orthorhombic ordered Ge0.5Si0.5O2 in Cmmm, +1% equibiaxial strain in (001)
functional: SevenNet-l3i5+D3(BJ) (machine-learned potential)
V/N: 9 A^3/atom

trigonal WMoTa2S8 in P3m1, -0.5% equibiaxial strain in (0001)
functional: PBE
computed Eg: 0.0 eV

CdMnCl4, sheet, +3.6% biaxial strain in its plane
functional: r2SCAN
net magnetization: 0.8 Bohr magnetons per atom

tetragonal ScMoMnCo in P4mm
functional: PBEsol
V/N: 14 A^3/atom

rhombohedral Pb3CdS4 in R-3m
functional: PBEsol
remark: doubtful
electron band mass: 0.24 m_e

15R-SiC in R3m, -0.5% biaxial strain in the (0001) plane
functional: PBEsol
V/N: 10 A^3/atom
experimental value: unstrained SiC (P3m1): volume = 10.34 Å³/atom (diffraction)

orthorhombic TiIrSi in Pnma, uniaxially strained by +1.2% along [010]
functional: PBE
density of states N(E) averaged over approximately EF ± 0.4 eV: 0.641 states/eV per atom

hexagonal ScYO3 in P63/mmc, P = 9 GPa
functional: PBE
unit-cell edge length a: 3.550 angstrom
unit-cell edge length c: 12.35 angstrom
density: 4.482 g/cc
mean nearest-neighbor separation: 2.150 angstrom
experimental value: ScYO3 (perovskite, Pnma) at ambient pressure: density = 4.931 g/cm³ (from unit-cell volume)

tetragonal CoNiCu in I4mm
functional: PBEsol
net magnetization: 0.8 Bohr magnetons per atom

tetragonal Li2SrSnS4 in I-42m, uniaxially strained by -1.2% along [100]
functional: PBE
V/N: 23 A^3/atom
experimental value: unstrained Li2SrSnS4 (I-42m): volume = 21.94 Å³/atom (296 K, diffraction)

hexagonal ordered TiTe0.25Se0.75 in P-6m2
functional: PBE
density of states N(E) averaged over approximately EF ± 0.2 eV: 0.656 states/eV per atom
modulus of rigidity (Hill average): 67.44 GPa
Young's modulus (Voigt–Reuss–Hill average): 166.9 GPa
c11: 152.9 GPa
c12: 60.93 GPa
c13: 84.52 GPa

monoclinic YScAlN3 in C2/m
functional: PBEsol
remark: doubtful: the gap is so narrow that the bands may be inverted
electron band mass: 0.28 m_e